Calculated properties

Compound; Space group; Theory; Mean atomic volume [A^3/atom]; experimental value
Ba2AgAs; R3m, No. 160; PET-OMat-S (machine-learned potential); 41; -
K4AuICl2; P2/m, No. 10; r2SCAN+SOC; 36; -
diantimony tritelluride; P-3m1, No. 164; rev-vdW-DF2; 34; Sb2Te3 (R-3m): volume = 31.24 Å³/atom (diffraction)
CsNaCdS2; I-4m2, No. 119; PBEsol0; 27; -